r2SCAN run on CsICl2 (cesium dichloroiodide) [R-3m], (10-10) facet, 5.4 Å thick finished: EA = 3.68 eV
r2SCAN+rVV10 run on BiSbSeTe2 [R3m], sheet, 1 layer (remark: doubtful) finished: EA = 4.62 eV
PBE+D3(BJ) run on α-Ga2O3 [R-3c], (0001) surface, 6.7 Å film finished: EA = 4.14 eV [experiment: Ga2O3 (β): electron affinity = 4 eV (bulk)]
PBE run on yttrium scandium nitride YSc2N3 [Cmcm], (001) facet, 4.7 Å thick finished: EA = 2.39 eV
r2SCAN run on SnTi2GeO8 [Immm], (010) facet, 9.8 Å thick finished: EA = 6.27 eV
LDA run on rock-salt PbTe [Fm-3m], (001) surface, 9.8 Å film finished: EA = 4.17 eV [experiment: PbTe (Fm-3m): electron affinity = 4.6 eV (photoemission)]
PBEsol run on tetragonal Zn2BaAs2, (101) facet, 7.8 Å thick finished: EA = 3.88 eV
PBE run on KAlF4 (potassium tetrafluoroaluminate) [I-4m2], (100) facet, 14.6 Å thick finished: EA = 2.76 eV
PBEsol run on Sn2ScBiSb2Te8, sheet (remark: doubtful) finished: EA = 4.49 eV
PBEsol run on MgZn5O6 [P31m], (10-10) surface, 9.7 Å film finished: EA = 4.72 eV
LDA run on Sc3AlN4 [R-3m], (11-20) surface, 6.3 Å film finished: EA = 2.73 eV
PBE+D3(BJ) run on Sb2Se3 (antimony selenide) [Pnma], nanosheet, number of layers: 1 finished: EA = 4.35 eV [experiment: Sb2Se3 (Pnma): electron affinity = 4.15 eV]
PBE run on karrooite (magnesium dititanate), (001) facet, 14.8 Å thick finished: EA = 3.82 eV
PBE run on strontium hafnium oxide Sr2HfO4 [Pbam], (010) facet, 15.5 Å thick finished: EA = 1.50 eV
LDA run on Ga2SeS, nanosheet finished: EA = 4.13 eV
PBE run on AlBN2, film with its surfaces parallel to the (11-20) planes, slab thickness of about 7 Å, indexed in the ordered cell, Al atoms nearest the surface replaced with Sc finished: EA = 1.38 eV
PBE run on Cd2SeTe [P3m1], (11-20) facet, 4.5 Å thick finished: EA = 3.58 eV
PBE+D3(BJ) run on rutile SnO2 [P42/mnm], (100) surface, 4.8 Å film finished: EA = 5.97 eV [experiment: SnO2 (P42/mnm): electron affinity = 4.9 eV]
optB88-vdW run on B2NP [R3m], (11-20) facet, 5.8 Å thick finished: EA = 4.30 eV
PBE0@PBE run on 10H-lead iodide, nanosheet, 3-layer slab finished: EA = 3.30 eV
r2SCAN run on gallium aluminum antimonide Ga2AlSb3 [Imm2], (100) facet, 8.7 Å thick finished: EA = 3.95 eV
PBE run on NbSeBr [F-43m], (001) facet, 10.3 Å thick finished: EA = 4.46 eV
PBEsol+D3 run on sodium lithium aluminum selenide NaLiAl2Se4 [C2221], (110) facet, 13.2 Å thick finished: EA = 2.83 eV
PBE run on Zn2SSe [R3m], (11-20) facet, 7.9 Å thick finished: EA = 3.79 eV